First-principles data

Within HSE06+D3, CTe₂ (carbon ditelluride) (Pbcn) (biaxially strained by +1.6% in the (001) plane, cell otherwise fixed) is found to have a calculated band gap of 1.72 eV.
CoRu₅Ta₂ (P4/mmm) ((100) plane strained biaxially by -1.5%) was studied in PBEsol, where its calculated band gap equals 0.00 eV.
Experiment gives unstrained ZnS (8H, P63mc) a band gap of 3.83 eV. 8H-zinc sulphide ((11-20) plane strained biaxially by +2.4%) was studied in LDA, where its calculated band gap equals 1.72 eV.
In experiments on Se (trigonal), the band gap is 1.8 eV (300 K, direct). Se (C2221) was studied in DD-RSH-CAM, where its calculated band gap equals 1.53 eV.
Al₂Mg₂Zn (P2/m) was studied in HSEsol+SOC, where its calculated band gap equals 0.00 eV.
Within DSH, Ge₂N₈SiSn₃ (R3m) ([1-100] axis strained uniaxially by +1%) is found to have a calculated band gap of 2.18 eV.
When unstrained MgGeO3 (Pbca) is measured, the optical gap is 5.68 eV (polycrystal, 295 K, diffuse reflectance). Within rev-vdW-DF2, MgGeO₃ (magnesium metagermanate) (P2₁/m) ([010] axis strained uniaxially by -1.5%) is found to have a calculated band gap of 3.11 eV.
As measured, unstrained GeSe3Tl2 (triclinic, P-1) has a band gap of 1.7 eV. Within HSE06, GeSe₃Tl₂ (P-1) (biaxially strained by +1.5% in the (001) plane, cell otherwise fixed) is found to have a calculated band gap of 1.87 eV.
Nb₁₅Ti (Pm-3m) ((110) plane strained biaxially by +0.8%) was studied in HISS, where its calculated band gap equals 0.00 eV.
IrRu₂Ti₃ (I4/mmm) (67% unlike-species pairs, I4/mmm ordering) was studied in r2SCAN, where its calculated band gap equals 0.00 eV.
WMoP2As2 (Cm) (+2.25% biaxial strain in the (010) plane) was studied in LDA, where its calculated band gap equals 0.00 eV.
Within HSEsol, Ag₂Se₂SiTe₂Zn (C2) is found to have a calculated band gap of 1.13 eV.
Within GW (G₀W₀@HSE06), AsSe₂ (C2/m) is found to have a calculated band gap of 1.17 eV.
Sr3Ge2O7 (I4/mmm) (+3% uniaxial strain along [110]) was studied in TPSS, where its calculated band gap equals 1.63 eV.
GeI₃ (R-3) (in the SiI₃ lattice) was studied in evGW0@r²SCAN, where its calculated band gap equals 4.11 eV.
Within PBEsol, Co₃Ni₂PtRh₂ (Cm) is found to have a calculated band gap of 0.00 eV.